DFT results

Q: What does PBEsol+U give for MgMnBi2S4Br2 [No. 12] (remark: not the ground state)?
A: The largest spin moment on one atom is 4.579 μB.

Task: estimate the DFT-r2SCAN result for MnBi2S4 [No. 141].
Answer: largest spin moment on one atom 4.348 μB

Task: estimate the DFT-r2SCAN result for CoI2O6 [No. 4].
Answer: largest spin moment on one atom 2.632 μB

Task: estimate the DFT-r2SCAN result for the (11-20) face of SrRuAlO6 [No. 149] (thickness t = 10.0 Å).
Answer: largest spin moment on one atom 1.094 μB

Q: What does HSE06+D3(BJ) give for a neutral Ta-on-Mo antisite (Ta_{Mo}) (site 2 of 2) in VMo2TaS8 [No. 156] (36-atom supercell)?
A: The largest spin moment on one atom is 1.106 μB.

Q: What does HISS give for the (100) face of Sr2Ag2NiO2Se2 [No. 139] (thickness t = 7.9 Å)?
A: The largest spin moment on one atom is 1.724 μB.

Task: estimate the DFT-HSE06 result for the (001) face of RbTiSe2 [No. 15] (thickness t = 8.3 Å).
Answer: largest spin moment on one atom 0.855 μB

Task: estimate the r²SCAN+rVV10 result for melilite-type Ba2FeGe2O7.
Answer: largest spin moment on one atom 3.448 μB

Q: What does EV93 give for NiVO4 [No. 74]?
A: The largest spin moment on one atom is 0.778 μB.

Q: What does r²SCAN+SOC give for the (010) surface of Li2UTe3 [C2/m] (6.4 Å film) (remark: doubtful: the cells may be in different spin or electronic states, so their differences needn't come from the stated change)?
A: The largest spin moment on one atom is 2.287 μB and the largest orbital moment on one atom, in size is 1.034 μB.

Task: estimate the DFT-r2SCAN result for the (100) surface of Mg4NiO5 [C2/m] (8.6 Å film).
Answer: largest spin moment on one atom 1.617 μB

When MnO2 (rutile, P42/mnm) is measured, the ordered moment is 2.34 μB (for Mn, neutron scattering).
Q: What does DFT (LDA) give for MnO2 [Fd-3m] (remark: not the ground state)?
A: The largest spin moment on one atom is 2.979 μB.

Task: estimate the DFT-PBEsol result for InMnF3 [P-1] (remark: not the ground state; doubtful: it relaxed to a cell whose proportions differ from the given one's by over 8%).
Answer: largest spin moment on one atom 4.265 μB

Task: estimate the DFT-r2SCAN result for the (100) face of Li2TlMnBr6 [No. 2] (thickness t = 15.6 Å).
Answer: largest spin moment on one atom 3.933 μB

Task: estimate the DFT-r2SCAN result for Mn substituting for Na in Na4TcO5 [I4] (1 in 12).
Answer: largest spin moment on one atom 3.344 μB

Task: estimate the DFT-PBEsol result for a substitutional Co impurity (Co_{Sn}) in α-Sn (1-in-32 replacement).
Answer: largest spin moment on one atom 0.975 μB

Measurements on Ba2MnS3 (Pnma) find an ordered moment of 3.38 μB (orthorhombic Pnma, single crystal, for Mn, 4 K, single-crystal neutron diffraction).
Q: What does WC give for Ba2MnS3 [Pnma] (remark: not the ground state)?
A: The largest spin moment on one atom is 4.444 μB.

Q: What does DFT-r2SCAN give for a neutral Cr vacancy in MgCrGaS4 [Imma] (28-atom cell)?
A: The largest spin moment on one atom is 2.873 μB.

Q: What does DFT-PBEsol give for the (10-10) face of CoSnF6 [No. 148] (thickness t = 7.6 Å)?
A: The largest spin moment on one atom is 2.600 μB.

Q: What does DFT-HSE06 give for the (100) face of Fe3PtNi3 [No. 107] (thickness t = 5.1 Å)?
A: The largest spin moment on one atom is 3.516 μB.

Task: estimate the DFT-HSE06 result for the (010) surface of HNiOCl [R3m] (8.1 Å film) (remark: doubtful: the result may have an error that comes from the set-up or the analysis).
Answer: largest spin moment on one atom 1.711 μB

Q: What does DFT-PBEsol give for Mn2Fe3PtNi2 [No. 6] (remark: doubtful: a reported test of magnetic order or of stability may not show what is said of it)?
A: The largest spin moment on one atom is 2.533 μB.

Experimentally, NiMoO4 (C2/m) has an ordered moment of 1.45 μB (for Ni, 1.5 K, neutron powder diffraction).
Q: What does DFT (LDA) give for α-NiMoO4?
A: The largest spin moment on one atom is 1.444 μB.

Q: What does LDA+U give for the (11-20) face of MnNiF6 [No. 148] (thickness t = 4.9 Å)?
A: The largest spin moment on one atom is 3.675 μB.